Computed values

formula & experiment & functional & remark & highest Γ-point phonon frequency [cm⁻¹] \\
\hline
zinc blende mercuric sulfide & HgS (F-43m): highest zone-centre phonon = 177 cm⁻¹ (film, optical spectra) & Stillinger-Weber (force field) & without LO-TO splitting & 349 \\